First-principles data

GGA-PBEsol run on BiAlO3 (space group R3m), on the lattice of BiFeO3 finished: calculated band gap = 2.57 eV
r²SCAN run on calcite-type ScBO3 (space group R-3c), at 1.5 GPa finished: calculated band gap = 4.76 eV
GGA-PBE run on TiMo2SnS8 (space group C2/m, no. 12), uniaxial strain ε = +1.5% along [100] finished: calculated band gap = 0.00 eV
HSE06@PBE run on Na2YTe2F (space group Cmmm) finished: calculated band gap = 1.70 eV
GLLB-SC run on Zn2SnSiO6 (space group R3), +2.4% biaxial strain in the (0001) plane, other dimensions held finished: calculated band gap = 4.02 eV
PBE0 run on La2NiSnO6 (space group P21/c, no. 14), FM spin arrangement finished: calculated band gap = 5.13 eV
optB88-vdW run on TiO2-II, +1.6% uniaxial deformation along [001], cell otherwise fixed finished: calculated band gap = 2.49 eV; vs experimental value: TiO2 (Pbcn): band gap = 3.18 eV (powder, nanostructure, valence-loss EELS and UV-VIS diffuse reflectance)
r²SCAN run on SiO2 (space group P6222, no. 180), (0001)-plane biaxial strain: +1% finished: calculated band gap = 6.11 eV; vs experimental value: unstrained SiO2 (amorphous, fused silica): band gap = 9.0 eV (298 K)